YSc4N5 (Immm, no. 71) | r2SCAN | enthalpy of formation: -2.1 eV atom⁻¹
W3Ta2CN4 (P3m1, no. 156) | LDA | enthalpy of formation: -1.1 eV atom⁻¹
Ag2La (I4/mmm, no. 139) | HSE06 | enthalpy of formation: -0.3 eV atom⁻¹
Ru4Cu3NiP4 (P-43m) | r²SCAN+rVV10 | enthalpy of formation: -0.4 eV atom⁻¹
Mg6TeS5 (Pm, no. 6) | r²SCAN+D3(BJ) (remark: doubtful: it includes the strain energy of another functional's geometry) | enthalpy of formation: -1.6 eV atom⁻¹
Ag2Sr2PAs (P-6m2, no. 187) | PET-OMat-S (machine-learned potential) | enthalpy of formation: -0.8 eV atom⁻¹
SnInAgTe3Se (P1, no. 1) | optB88-vdW (remark: doubtful: it includes the strain energy of another functional's geometry) | enthalpy of formation: -0.2 eV atom⁻¹
Sn2Cd2MgSe5 (R3m, no. 160) | r²SCAN+rVV10+SOC | enthalpy of formation: -0.7 eV atom⁻¹
Rh2ZrHfAs2 (P-4m2, no. 115) | HSE06 | enthalpy of formation: -1.3 eV atom⁻¹
Pb6S5Te (C2/m) | SCAN (remark: doubtful: it includes the strain energy of another functional's geometry) | enthalpy of formation: -0.6 eV atom⁻¹
MgTiCu4In2 (P4/mmm) | HSE06 | enthalpy of formation: -0.1 eV atom⁻¹
SnZnSe (P3m1, no. 156) | MS-PBEl | enthalpy of formation: -0.1 eV atom⁻¹
Cu2BeGeS4 (I-42m, no. 121) | PBEsol | enthalpy of formation: -0.5 eV atom⁻¹
Ti4CSb2N (P-3m1) | r²SCAN+SOC | enthalpy of formation: -1.0 eV atom⁻¹
AgYSSe (R-3m, no. 166) | rMS-RPBEl | enthalpy of formation: -1.2 eV atom⁻¹
LaTaC2 (R-3m) | r²SCAN+SOC | enthalpy of formation: -0.4 eV atom⁻¹
GaZr2P (R-3m, no. 166) | PET-MAD-S 1.6 (machine-learned potential) | enthalpy of formation: -1.0 eV atom⁻¹
TaTi2N3 (Amm2) | r2SCAN | enthalpy of formation: -1.5 eV atom⁻¹
AlTi (Pmma, no. 51) | LDA (remark: doubtful: it includes the strain energy of another functional's geometry) | enthalpy of formation: -0.4 eV atom⁻¹ [measured: AlTi (P4/mmm): formation enthalpy -75 kJ/mol, or -0.39 eV/atom]
L12 Ni3Ti | LDA | enthalpy of formation: -0.5 eV atom⁻¹ [measured: Ni3Ti (P63/mmc): formation enthalpy -175 kJ/mol, or -0.454 eV/atom (solution calorimetry in liquid Al)]
AlSrB2O6 (R-3, no. 148) | MACE-MPA-0 (machine-learned potential) | enthalpy of formation: -2.7 eV atom⁻¹
GaSrBS4 (P4/nbm, no. 125) | PBEsol | enthalpy of formation: -1.1 eV atom⁻¹
Cs2SrRuO6 (Fm-3m) | PBEsol | enthalpy of formation: -1.5 eV atom⁻¹
GaNiP (F-43m, no. 216) | RPA@r²SCAN | enthalpy of formation: -0.3 eV atom⁻¹
Ni2Ca3O5 (Immm, no. 71) | rVV10 (remark: doubtful: it includes the strain energy of another functional's geometry) | enthalpy of formation: -2.3 eV atom⁻¹
La2H2Te2SeS (Pm, no. 6) | r2SCAN | enthalpy of formation: -1.3 eV atom⁻¹
CuLaO3 (Ama2, no. 40) | r2SCAN | enthalpy of formation: -2.2 eV atom⁻¹
Mg4KAs3 (R-3m, no. 166) | PET-MAD-S 1.6 (machine-learned potential) | enthalpy of formation: -0.8 eV atom⁻¹
SnPdAu2 (R3m, no. 160) | r²SCAN+D3(BJ)-ATM | enthalpy of formation: -0.1 eV atom⁻¹
InAl3P3As (P3m1) | BEEF-vdW | enthalpy of formation: -0.5 eV atom⁻¹
ZnNiBaF6 (P312, no. 149) | LDA | enthalpy of formation: -2.8 eV atom⁻¹
TaZr2 (I4/mmm) | PBEsol | enthalpy of formation: 0.2 eV atom⁻¹